First-principles data

monoclinic KCN2H [Cm] by r²SCAN (remark: without LO-TO splitting) → highest Γ-point phonon frequency 3335 cm^-1
spinel ZnGa2O4 [Fd-3m] by r²SCAN (remark: without LO-TO splitting) → highest Γ-point phonon frequency 709 cm^-1; vs experimental value: highest zone-centre phonon 706 cm⁻¹ (powder, Raman)